First-principles data

With LDA, we obtain for VTi2HfO8 (P2) ([010] axis strained uniaxially by -1%) an average volume per atom of 11.5 A^3/atom.

Calculations on AlIn2N2As (Pm) with PBEsol yield an average volume per atom of 16.9 A^3/atom.

When Al2O3 (R-3c) is measured, the volume is 8.49 Å³/atom (diffraction). Calculations on Al2O3 (R3m) with PET-MAD-S 1.6+D3(BJ) (machine-learned potential) yield an average volume per atom of 9.0 A^3/atom.

Calculations on SrGeSe3 (R32) with MACE-MPA-0 (machine-learned potential) yield an average volume per atom of 28.3 A^3/atom.

Experimentally, unstrained PdTe2 (P-3m1) has a volume of 23.90 Å³/atom (113 K, diffraction). Calculations on CdI2-type palladium ditelluride ([1-100] axis strained uniaxially by -2%) with r²SCAN yield an average volume per atom of 24.9 A^3/atom.

Experiment gives unstrained NbKSe2 (P63/mmc) a volume of 22.34 Å³/atom (diffraction). With PBEsol, we obtain for NbKSe2 (P63/mmc) (under biaxial strain of -3% in the (0001) plane) an average volume per atom of 21.1 A^3/atom.

Experimentally, unstrained CuGaO2 (R-3m) has a volume of 11.32 Å³/atom (diffraction). Calculations on 2H delafossite copper gallium oxide (under biaxial strain of -1% in the (0001) plane) with r²SCAN yield an average volume per atom of 10.7 A^3/atom.

In the lab, BaTiO3 (Amm2) shows a volume of 12.87 Å³/atom (diffraction). Calculations on BaTiO3 (Amm2) with PET-OMat-S (machine-learned potential) yield an average volume per atom of 13.6 A^3/atom.

As measured, AgBr (Fm-3m) has a volume of 24.04 Å³/atom (diffraction). With PET-OMat-S (machine-learned potential), we obtain for AgBr (F-43m) an average volume per atom of 31.4 A^3/atom.

Calculations on AlGaIn2O6 (P-6m2) with PBE yield an average volume per atom of 11.6 A^3/atom.

In experiments on HgTe (F-43m), the volume is 33.50 Å³/atom (diffraction). With r2SCAN+D3(BJ), we obtain for mercury telluride (F-43m) an average volume per atom of 34.9 A^3/atom.

Calculations on HfTi2VS8 (Pmmm) (+1% biaxial strain in the (100) plane) with PBE yield an average volume per atom of 20.5 A^3/atom.

With PET-MAD-S 1.6 (machine-learned potential), we obtain for NbW2CN2 (Cm) an average volume per atom of 10.5 A^3/atom.

Calculations on PtSn3S6Se2 (Cm) (under 1 GPa) with r2SCAN+D3(BJ) yield an average volume per atom of 22.0 A^3/atom.

Calculations on Li5In3O4 (C2/m) (under 5 GPa) with SevenNet-l3i5 (machine-learned potential) yield an average volume per atom of 12.1 A^3/atom.

With PET-OMAD-S+D3(BJ) (machine-learned potential), we obtain for In4SeS3 (P1) an average volume per atom of 22.0 A^3/atom.